First-principles data

According to a calculation of effective masses (r2SCAN on HSE06's structure, without spin-orbit coupling), Ge₂ON₂ (Imm2, no. 44) has a density-of-states mass of the electrons of 0.33 mₑ, a density-of-states mass of the holes of 1.75 mₑ, a mean hole mass of 1.57 mₑ, an electrons' least distance to the next band, among the states near their edge of 1.50 eV, an electron mass in the lightest direction of 0.28 mₑ and an electron mass in the heaviest direction of 0.38 mₑ.
According to r2SCAN+U, Pb2TiO4 (P42/mbc) has a density of 7.66 g/cm³ and an energy above competing phases of 14 meV/atom.
At the isotropic Eliashberg theory in r2SCAN level, In₆Se₃S₄ (R3, no. 146) shows a superconducting temperature by isotropic Eliashberg theory of 6.2 K.
At the r²SCAN level, BeSiP₂ (C222, no. 21) shows a net magnetic moment of 0.0 μB per atom.
At the HSE level, In3As2P (I-4m2) shows a calculated band gap of 0.7 eV. In the lab, In3As2P (alloy, F-43m) shows a band gap of 0.7 eV (0 K, transmission edge and photoluminescence).
According to r2SCAN+rVV10, Ca₂HBr₂F (P4̄m2, no. 115) has a net magnetic moment of 0.0 μB per atom.
At the r²SCAN level, MoTcAlB₂ (Cmcm, no. 63) shows a calculated band gap of 0.0 eV.
According to r²SCAN, the (011) surface of Ta₂NbRu₃ (Pmma, no. 51) has a work function of 4.0 eV.
At the Meep, on r2SCAN with the gap of G0W0@r2SCAN level, orthorhombic PbO (gap: G0W0, wavelength: 248, period: 100, width: 30, height: 150) shows a wire-grid extinction ratio at 248 nm of 38.9 dB and a wire-grid transmittance at 248 nm of 38 %.
At the GGA-PBEsol level, ThRu2Os2As10P2 (C2/m) shows a net magnetic moment of 0.0 μB per atom.
According to r²SCAN, Si3C (P-4m2) has a bulk modulus of 131 GPa.
According to HSE06+D3, YIrSeS₂ (Pnma, no. 62) has a static dielectric constant of 16.
At the HSE level, Cs₄Te₃O₉ (C2, no. 5) shows a formation energy of -1.3 eV per atom.
At the Boltzmann transport at a constant relaxation time (r2SCAN's bands fitted to HSE06's, with spin-orbit coupling) level, Cu3Au3Ta2Te8 (R3m) (temperature: 900, bands: hse06, doping: 19) shows a Seebeck coefficient with 10¹⁹ holes per cm³ at 900 K from the bands alone of 416 μV/K, a conductivity mass with 10¹⁹ holes per cm³ at 900 K of 0.63 mₑ, a complexity factor with 10¹⁹ holes per cm³ at 900 K of 1.6, a peak power factor with holes at 900 K for 10 fs of 27.5 μW/(cm K²), a peak power factor with holes at 900 K for 10 fs along the best axis of 30.4 μW/(cm K²) and a ratio of the best axis's peak power factor with holes at 900 K to the worst axis's at that doping of 1.4.
According to HSE, K₅InSe₄ (Pbca, no. 61) has a calculated band gap of 2.8 eV.
At the r2SCANh, of the electrons alone, at long wavelengths level, Ca₂Hg₂Ti₃GeO₁₂ (P2₁/c, no. 14) shows a refractive index of 2.364 and a birefringence of 0.087.
According to r²SCAN, Sc₄GaS₃ (I4/mmm, no. 139) has a resistivity at 300 K of a square wire 8 nm wide in r2SCAN, with any correction for spin-orbit coupling of 50.4 μΩ cm, a Drude lifetime of the electrons at 300 K in r2SCAN, with any correction for spin-orbit coupling of 18.1 fs, a phonon-limited resistivity at 77 K by Ziman's formula in r2SCAN, with any correction for spin-orbit coupling of 2.32 μΩ cm, a plasma energy in r2SCAN of 3.39 eV, a rise of the phonon-limited resistivity with temperature at 300 K in r2SCAN, with any correction for spin-orbit coupling of 0.391 % per K and a ratio of the highest to the lowest resistivity by direction in r2SCAN, with any correction for spin-orbit coupling of 1.03.
At the r²SCAN level, LiAlSiS₄ (I222, no. 23) shows a depth of absorption at 30.4 nm by TDDFT of 449.3 nm, a depth of absorption at 58.4 nm by TDDFT of 24.8 nm, a reflectance at 30.4 nm by TDDFT of 0.16 %, a reflectance at 58.4 nm by TDDFT of 6.9 % and a depth of absorption at 30.4 nm over that at 58.4 nm of 18.1.
At the r²SCAN level, Nd₃ON₂ (P3̄m1, no. 164) shows a density of 7.90 g/cm³, an energy above competing phases of -6 meV/atom and a states at Fermi level of 0.16 per eV per atom.
According to r²SCAN, Hf2ONCl2 (R3m) has a shear modulus of 19 GPa and a Young's modulus of 50 GPa.
At the r²SCAN level, Be2GaF7 (R-3) shows a shear modulus of 27 GPa and a Young's modulus of 61 GPa.
At the r²SCAN level, MgTi₂WN₄ (P6₃/mmc, no. 194) shows a ratio of the second-greatest to the greatest of the three principal plasma energies of 1, a share of sunlight that a flat surface absorbs of 56 %, a transmittance of daylight through a film 10 nm thick of 57 %, a plasmonic quality −ε1/ε2 at 633 nm of 0.00, a reflectance at 633 nm of 34 % and a contrast of the reflectance between polarisations at 633 nm of 20 points.
According to r2SCAN+U, Na6Cu3Ti2GeO12 (P-1) has a calculated band gap of 2.1 eV.
According to r2SCAN+rVV10, HfSnGeS₄ (Pnma, no. 62) has a density of 5.26 g/cm³, an energy above competing phases of 31 meV/atom and a cohesive energy of 4.77 eV/atom.
According to r2SCAN+rVV10, MgVS₂ (P4/mmm, no. 123) has a density of 3.46 g/cm³, an energy above competing phases of 75 meV/atom and a cohesive energy of 4.67 eV/atom.
At the r²SCAN level, the (101) surface of MoB (P2₁/m, no. 11) shows a surface energy of 3.0 J/m².
At the r²SCAN level, cubic BaZrO₃ (Pm3̄m, no. 221) shows a volume of 15 Å³ per atom. Measurements on it find a volume of 14.73 Å³/atom (diffraction).
At the r²SCAN level, Tc₅Si₃ (P6₃/mcm, no. 193) (spin-orbit: if heavy) shows a logarithmic mean energy of the phonons that couple in r2SCAN, with any correction for spin-orbit coupling of 22.2 meV, a London penetration depth without defects in r2SCAN, with any correction for spin-orbit coupling of 68 nm, a coherence length without defects in r2SCAN, with any correction for spin-orbit coupling of 248 nm, a spread of the superconducting gap over the Fermi surface in r2SCAN, with any correction for spin-orbit coupling of 73 % and a product of λ and the phonons' mean square energy in r2SCAN, with any correction for spin-orbit coupling of 302 meV².
According to r2SCAN+rVV10, CuGa2 (Fm-3m) has a density of 7.19 g/cm³, an energy above competing phases of -20 meV/atom, a cohesive energy of 3.50 eV/atom and a states at Fermi level of 0.29 per eV per atom.
According to anisotropic Eliashberg theory in r2SCAN, Ti₂TcRu (Fm3̄m, no. 225) (spin-orbit: if heavy) has a superconducting temperature by anisotropic Eliashberg theory in r2SCAN, with any correction for spin-orbit coupling of 0.0 K.
According to GGA-PBEsol, MoTc2Ga (Fm-3m) has a net magnetic moment of 0.0 μB per atom.
At the r²SCAN level, InN (P3m1) shows a density of 7.40 g/cm³, a cohesive energy of 3.52 eV/atom and a states at Fermi level of 0.005 per eV per atom. Experimentally, InN (P63mc) has a cohesive energy of 3.86 eV per atom (heats of formation). Experimentally, InN (wurtzite, P63mc) has a density of 6810 kg/m³ (300 K).